Experiment gives Mn2Ta (P63/mmc) a volume of 13.26 Å³/atom (diffraction).
Q: What does BEEF-vdW give for C14 Mn₂Ta?
A: The volume is 13.4 Å³/atom.

Task: estimate the PBE result for barium copper sulfide fluoride (BaCuSF) [P4/nmm, tetragonal].
Answer: volume 19.3 Å³/atom